crystal  space group  system  method  remark  highest-frequency Γ mode without LO–TO splitting [1/cm]  measured
TiSiO4  F-43m  -  SevenNet-l3i5 (machine-learned potential)  without LO-TO splitting  1031  -
Ni2PdAl  P4/mmm  -  DFT-r2SCAN  without LO-TO splitting  308  -
FeIn2S4  I-4  -  PET-OMat-S (machine-learned potential)  without LO-TO splitting  306  FeIn2S4 (alloy, Fd-3m): highest zone-centre phonon 370 cm⁻¹ (Raman scattering)
PdTe  Fm-3m  +0.5% biaxial strain parallel to (001)  optB88-vdW  without LO-TO splitting  136  -
NbRh2Co  Ama2  -  DFT-PBEsol  without LO-TO splitting  268  -
Ca6SO2Br6  P-31m  -  HSE06+D3(BJ)  without LO-TO splitting  348  -
Ti2NbCrC3  Cm  -  PET-OMat-S (machine-learned potential)  without LO-TO splitting  732  -
Mg3YTe4  Cmmm  -  PET-OMAD-S (machine-learned potential)  without LO-TO splitting  263  -